First-principles data

## PbS, sheet, on the lattice of SnS
HSE06@PBE results
calculated band gap: 1.73 eV

## ordered AlTe0.25Se0.5S0.25 [P3], biaxial ε∥ = +1%, (0001) plane
PBE+D3(BJ) results
volume: 25.6 Å³/atom

## ordered Sn0.75Si0.25O2 [Immm], biaxial ε∥ = +1.5%, (001) plane
rSCAN results
mean electron mass: 0.23 m_e

## NbN [P63mc]
r2SCAN meta-GGA results
density of states within about 0.2 eV of the Fermi level: 0.255 states/eV per atom
mean Fermi velocity: 3.393 10⁵ m/s

## Nb4VN5 [I4/mmm], biaxial ε∥ = +3%, (100) plane
optB86b-vdW results
calculated band gap: 0.00 eV

## Mo3ReS4Se4 [P3m1], biaxial ε∥ = -2.25%, (0001) plane
PBE+D3(BJ) results
strain normal to the (0001) plane: 0.947 %

## BaAuBi [P6_3/mmc], pressure: 1 GPa
DFT (PBEsol) results
volume: 31.2 Å³/atom
experiment: BaAuBi (P63/mmc) at ambient pressure: volume 31.84 Å³/atom (diffraction)

## Sn2HfGeSi2N8 [Pm], biaxial ε∥ = +1.6%, (001) plane
DFT-LDA results
lattice constant a: 8.288 Å
lattice constant b: 3.201 Å
lattice constant c: 8.175 Å
density: 5.735 g/cm³
mean distance to the nearest neighbour: 1.835 Å
shortest distance from Ge to its first shell of neighbours: 1.815 Å

## CePtGa3 [I-4m2]
PW91 results
calculated band gap: 0.00 eV

## rock-salt AgCl [Fm-3m]
PBE+D3 results
remark: without LO-TO splitting
top optical phonon: 104 cm-1
experiment: highest zone-centre phonon 105 cm⁻¹ (290 K, far-infrared reflection)

## Ga3SbAs2 [P3m1]
DFT (PBE) results
lowest optical phonon at the zone centre (negative if imaginary): 44.76 cm⁻¹

## ordered Hf0.5Ti0.5SnO4 [P3m1], +1% uniaxial deformation along [0001]
DFT (PBE) results
remark: doubtful
hole mass (harmonic mean over directions): 3.760 m_e

## CsLuS2O8 [C2/m]
DFT (PBE) results
volume: 18.7 Å³/atom

## W2TeO9 [P4/mmm]
WC results
calculated band gap: 0.00 eV

## TiO2-II [Pbcn]
DFT (PBEsol) results
static permittivity: 65.3
experiment: TiO2 (rutile, P42/mnm): static permittivity 96 (293 K, at 3 GHz)

## PdNiSi2 [Pmn2_1], +3% uniaxial deformation along [001]
PET-OMat-S (machine-learned potential) results
volume: 13.7 Å³/atom

## WReTe4 [P-6m2]
vdW-DF-cx results
energy of formation: 0.16 eV/atom

## Hf2Ti2VN5 [I4/mmm]
MACE-MPA-0 (machine-learned potential) results
energy of formation: -1.64 eV/atom

## δ-HfN, (001) in-plane biaxial strain of +2.4%, no out-of-plane cell relaxation
PET-OMat-S (machine-learned potential) results
lowest optical phonon at the zone centre (negative if imaginary): 415.4 cm⁻¹

## ZnAl2SiN4 [Pm]
DFT (PBEsol) results
mean distance from the Si site to its 4 nearest neighbours: 1.781 Å

## B2NP [Pmm2], pressure: 1 GPa
mBJ results
hole mass (harmonic mean over directions): 0.541 m_e

## Zr3Sn3N8 [R-3m]
BLYP results
calculated smallest direct gap: 1.572 eV

## ZrV6N7 [R-3]
PET-OMat-S (machine-learned potential) results
bulk modulus: 241 GPa

## wurtzite InSb
SevenNet-0 (machine-learned potential) results
lowest optical phonon at the zone centre (negative if imaginary): 37.41 cm⁻¹

## ordered SnS1.5Se0.5 [P3m1], pressure: 1.5 GPa
PBE+D3(BJ) results
remark: without LO-TO splitting
top optical phonon: 339 cm-1

## CsCl-type CsAu [Pm-3m], -1% uniaxial deformation along [110]
DFT (PBE) results
energy relative to the unstrained cell: 0.205 meV/atom
uniaxial stress, positive in tension: -0.157 GPa

## Ni2Cu3 [C2/m], (100) in-plane biaxial strain of +1.5%, no out-of-plane cell relaxation
DFT (PBEsol) results
remark: doubtful
density of states within about 0.2 eV of the Fermi level: 0.744 states/eV per atom
energy relative to the unstrained cell: 6.104 meV/atom

## Y2RhZn [P4/mmm], biaxial ε∥ = -3%, (001) plane
DFT (PBE) results
remark: without LO-TO splitting
top optical phonon: 172 cm-1

## ordered CuS0.5Se0.5 [P3m1]
DFT-LDA results
volume: 17.2 Å³/atom

## Hf2CSi [R-3m]
PET-OMat-S (machine-learned potential) results
energy of formation: -0.76 eV/atom

## hexagonal CdSe, +1% uniaxial deformation along [0001]
DFT (PBE) results
volume: 30.2 Å³/atom
experiment: unstrained CdSe (P63mc): volume 28.05 Å³/atom (diffraction)

## ordered AlP0.25As0.75 [Amm2], biaxial ε∥ = +1.5%, (001) plane
HSE06 hybrid DFT results
calculated smallest direct gap: 1.985 eV